Ce2NOCl [P2_1/m] / PET-OMat-S (machine-learned potential) / average volume per atom: 19.8 Å³ per atom
Ti2Ta2Ru2Co3Ni3 [Cm] / r2SCAN / average volume per atom: 13.0 Å³ per atom
ordered AuN2Te0.5Se0.5 [P1] / PET-OMat-S+D3(BJ) (machine-learned potential) / average volume per atom: 25.0 Å³ per atom
ordered Hf0.2Ti0.8N [Immm], -0.5% strain applied along the [010] axis / GFN1-xTB (tight binding) / average volume per atom: 9.3 Å³ per atom
Sc2HfZr3Al6 [Imm2], Imm2 order with 67% unlike pairs / PBEsol (remark: doubtful: it relaxed to a cell whose proportions differ from the given one's by over 8%) / average volume per atom: 18.7 Å³ per atom
Pb3Sn2MgS6 [C2/m] / PBEsol0 / average volume per atom: 23.9 Å³ per atom
Sr2CaRuO6 [I4/m] / HSE12s / average volume per atom: 13.3 Å³ per atom
V2MoO8 [P1], Cm order / PBEsol / average volume per atom: 12.8 Å³ per atom [experiment: V2MoO8 (Cmm2): volume 13.18 Å³/atom (diffraction)]